Calculated properties

* Rh2O3(II)-type Al2O3, Al-site Pb, substituted fraction x = 1/16: DD-r2SCANH computed width of the largest electronic gap close to EF 3.083 eV, computed energy gap between occupied and unoccupied states 2.528 eV, cell spin magnetic moment 1 μ_B; vs measured: undoped Al2O3 (sapphire, R-3c): band gap 9.0 eV (300 K)
* rhombohedral Cs1 Lu1 Te2 (R-3m, #166): DFT-HSE06 computed width of the largest electronic gap close to EF 1.995 eV, computed energy gap between occupied and unoccupied states 1.995 eV
* CdZn3S3Se (Pmm2), neutral Zn vacancy (site 3 of 3), 32-atom cell: DFT-HSE06 computed width of the largest electronic gap close to EF 2.311 eV, computed energy gap between occupied and unoccupied states 0.000 eV, cell spin magnetic moment 2 μ_B, largest on-site spin moment 0.251 μ_B
* CsMgTlCl6 (P312), Se substituting for Cl, 1 in 18: HISS computed width of the largest electronic gap close to EF 2.738 eV, computed energy gap between occupied and unoccupied states 2.540 eV, cell spin magnetic moment 1 μ_B, largest on-site spin moment 0.674 μ_B
* ε-FeSi (P213): r2SCANh computed width of the largest electronic gap close to EF 1.155 eV, computed energy gap between occupied and unoccupied states 1.155 eV; vs measured: band gap 0.06 eV (B20, approximate value)
* tetragonal Ag1 Al1 Te2 (I-42d, #122), Al-site Mo, substituted fraction x = 1/8: DFT-r2SCAN computed width of the largest electronic gap close to EF 0.420 eV, computed energy gap between occupied and unoccupied states 0.420 eV; vs measured: undoped Ag1 Al1 Te2 (I-42d): band gap 2.35 eV
* monoclinic Ga4 O7 Sr1 (C2/c, #15), O-site Br (site 4 of 4), substituted fraction x = 1/14: DFT-r2SCAN computed width of the largest electronic gap close to EF 2.923 eV, computed energy gap between occupied and unoccupied states 0.000 eV
* trigonal Br6 Ge1 Sb1 Tl1 (P312, #149), neutral interstitial H atom, supercell size: 27 atoms: r2SCANh computed width of the largest electronic gap close to EF 2.708 eV, computed energy gap between occupied and unoccupied states 2.708 eV, cell spin magnetic moment 1 μ_B, largest on-site spin moment 0.372 μ_B
* monoclinic Cl2 Cs1 F1 Hg1 (P2_1/m, #11): DFT-HSE06 computed width of the largest electronic gap close to EF 4.063 eV, computed energy gap between occupied and unoccupied states 4.063 eV
* beta1-K2UF6: PBEsol+U (remark: doubtful) computed width of the largest electronic gap close to EF 3.534 eV
* LiHFeAsO5 (P-1), N substituting for O (site 4 of 5), 1 in 20: DFT-HSE06 (remark: not the ground state) computed width of the largest electronic gap close to EF 2.113 eV, computed energy gap between occupied and unoccupied states 2.113 eV, cell spin magnetic moment 19 μ_B, largest on-site spin moment 4.296 μ_B
* Rb2TeCl2Br4 (I4/m), S substituting for Te, 1 in 4: DFT (LDA) computed width of the largest electronic gap close to EF 1.501 eV, computed energy gap between occupied and unoccupied states 1.501 eV
* tetragonal Cs1 Na1 Se1 (P4/nmm, #129), neutral interstitial H atom, supercell size: 24 atoms: LAK computed width of the largest electronic gap close to EF 1.350 eV, computed energy gap between occupied and unoccupied states 1.350 eV
* PtS (P42/m), Ta substituting for Pt (site 1 of 3), 1 in 16: DFT-HSE06 computed width of the largest electronic gap close to EF 0.872 eV, computed energy gap between occupied and unoccupied states 0.000 eV; vs measured: PtS (tetragonal, B17, P42/mmc): band gap 0.64 eV (polycrystal, thermal gap, p-type)
* MgLa2GeO6 (R-3): DFT-HSE06 computed width of the largest electronic gap close to EF 6.018 eV, computed energy gap between occupied and unoccupied states 6.018 eV
* monoclinic ordered In0.125Al0.875As0.875Sb0.125 (Cm, #8), neutral vacancy on the As sublattice (site 3 of 7), supercell size: 48 atoms: DFT-r2SCAN computed width of the largest electronic gap close to EF 0.625 eV, computed energy gap between occupied and unoccupied states 0.000 eV
* HfSn4Se10 (C2/m): HSE06+D3(BJ) computed width of the largest electronic gap close to EF 0.506 eV, computed energy gap between occupied and unoccupied states 0.506 eV
* rhombohedral Cr1 In2 S6 Sc1 (R3, #146), neutral antisite Cr on the Sc sublattice, supercell size: 40 atoms: CAM-B3LYP computed width of the largest electronic gap close to EF 4.672 eV, computed energy gap between occupied and unoccupied states 4.672 eV, cell spin magnetic moment 15 μ_B, largest on-site spin moment 3.011 μ_B
* trigonal ordered HfS0.75Se1.25 (P3m1, #156), Se-site Te (site 4 of 5), substituted fraction x = 1/20: M05-2X computed width of the largest electronic gap close to EF 3.181 eV, computed energy gap between occupied and unoccupied states 3.181 eV
* Tl5Br3I2 (C2/m), neutral Tl vacancy (next to 4 Br, 2 I and 1 Tl), 30-atom cell: DFT-PBEsol computed width of the largest electronic gap close to EF 1.868 eV, computed energy gap between occupied and unoccupied states 0.000 eV
* triclinic Na2 Pb2 S3 (P-1, #2), Pb-site In, substituted fraction x = 1/10: DFT-HSE06 computed width of the largest electronic gap close to EF 1.471 eV, computed energy gap between occupied and unoccupied states 0.000 eV
* rhombohedral Bi2 Ge1 Te4 (R-3m, #166), Bi-site Ca, substituted fraction x = 1/8: DFT-PBEsol computed width of the largest electronic gap close to EF 0.701 eV, computed energy gap between occupied and unoccupied states 0.000 eV; vs measured: undoped Bi2 Ge1 Te4 (R-3m): band gap 0.2 eV (0 K)
* In2TiO5 (Cmcm): GW (G0W0@r2SCAN) computed width of the largest electronic gap close to EF 3.959 eV, computed energy gap between occupied and unoccupied states 3.959 eV
* tetragonal Ge1 O8 Zr3 (I-42m, #121): DFT-HSE06 computed width of the largest electronic gap close to EF 5.747 eV, computed energy gap between occupied and unoccupied states 5.747 eV